Computed values

- C3NTi2V2 [R-3m]: DFT-PBEsol elastic constant C33 546.7 GPa, elastic constant C44 233.1 GPa, Poisson's ratio (Hill average) 0.218, longitudinal speed of sound in a polycrystal 10.23 km/s, transverse speed of sound in a polycrystal 6.141 km/s, elastic Debye temperature 967.4 K; vs experiment: C3NTi2V2 (alloy, Fm-3m): Poisson's ratio 0.2 (sound velocity)
- In3AlAs2Sb2 [P3m1], (11-20) surface, 4.4 Å film: DFT-r2SCAN electron affinity 3.60 eV
- AlGePSr2 [P21/m]: DFT (LDA) calculated band gap 0.22 eV
- MoTaW2, (010) slab, about 11 Å thick, orientation given in the ordered crystal's axes, with ruthenium in place of the outermost molybdenum: DFT-HSE06 work function 4.65 eV
- Hf2SeTe3 [Pm]: r2SCAN+D3(BJ) density 7.604 g/cm³, mean distance to the nearest neighbour 2.769 Å, lattice constant a 6.772 Å, lattice constant b 3.912 Å, lattice constant c 20.37 Å, β of the conventional cell 96.25 °
- Bi2SSb2Te5 [P2/m], 2D sheet, number of layers: 1: GW (G0W0@r2SCAN) calculated band gap 1.27 eV
- SrTe2 [I4/mcm]: DFT-HSE06 calculated widest gap near the Fermi level 0.973 eV, calculated gap between filled and empty levels 0.973 eV
- BiTe2 [C2/m], 2D sheet, number of layers: 1: r2SCAN+D3(BJ) cleavage energy 0.38 J/m²